RhGaSe3 (rhodium gallium selenide), neutral rhodium monovacancy (V(Rh)) in a sheet, 20 atoms/cell | DFT (LDA) (remark: doubtful) | work function 5.54 eV
BeCdSe2 (beryllium cadmium selenide) in Pna21, (010) facet, 11.9 Å thin film | MACE-MPA-0+D3(BJ) (machine-learned potential) | surface energy 0.52 J/m²
Sr2NiH5 (strontium nickel hydride) in I4mm, (100) facet, 5.2 Å thin film | DFT (r2SCAN) | distance between the film's outermost nuclei 4.461 Å | shortest distance between two atoms 1.599 Å
ZrS2I2, selenium at the iodine position (Se(I)) in a sheet, 1 of 12 replaced | hybrid DFT (HSE06) | computed widest gap near the Fermi level 1.382 eV | computed gap between filled and empty levels 1.382 eV | net spin moment of the cell 1 μB | largest spin moment on one atom 0.600 μB
RbGeF2Cl(010) in P21/m, 12.0 Å thin film | vdW-DF-C09 | computed smallest direct gap 3.645 eV
SrGe2Sb2 in C2/m | PBEsol0 | computed band gap 0.20 eV
intermetallic Pt4CuAl3(100) in Fmmm, 7.9 Å thin film | DFT-PBEsol | density of states within about 0.2 eV of the Fermi level 0.355 states/eV per atom
CsGdZnTe3 (cesium gadolinium zinc telluride) in Cmcm, neutral xenon at an interstitial site (Xe(i)), 36 atoms/cell | r²SCAN0 | computed widest gap near the Fermi level 2.804 eV | computed gap between filled and empty levels 2.804 eV | net spin moment of the cell 42 μB | largest spin moment on one atom 6.851 μB; vs experiment: undoped CsGdZnTe3 (Cmcm): band gap = 2.13 eV (single crystal, single-crystal optical absorption)
Pd2AuSi4 (palladium gold silicide) in R-3m | PET-OMAD-S (machine-learned potential) | formation energy -0.28 eV per atom
intermetallic LiNbFeSn(110) in F-43m, 6.5 Å thin film | DFT (r2SCAN) | surface energy 1.43 J/m²
orthorhombic Cu3Ge(001), 13.5 Å thin film | SevenNet-0 (machine-learned potential) | surface energy 0.79 J/m²
InP (indium phosphide) in P42/mnm, (001) facet, 10.4 Å thin film | WC | ionization energy 5.03 eV; vs experiment: InP (F-43m): ionisation energy = 5.7 eV (photoemission threshold)
TaFeB4 (tantalum iron boride) in P6/mmm | r²SCAN+rVV10 (remark: doubtful: the cells may be in different spin or electronic states, so their differences needn't come from the stated change) | density of states within about 0.2 eV of the Fermi level 0.319 states/eV per atom
Fr4RbBr5 (francium rubidium bromide) in Immm, (010) facet, 14.5 Å thin film | sX-LDA | computed band gap 4.47 eV
Ca2Ti2SnO8 (calcium titanium tin oxide) in C2/m, (110) facet, 10.5 Å thin film | vdW-DF2 (remark: doubtful: it includes the strain energy of another functional's geometry) | surface energy 0.88 J/m²
TiCl2 (titanium chloride) in C2/m, 2D sheet, 2-layer-thick film | HSEsol | electron affinity 4.24 eV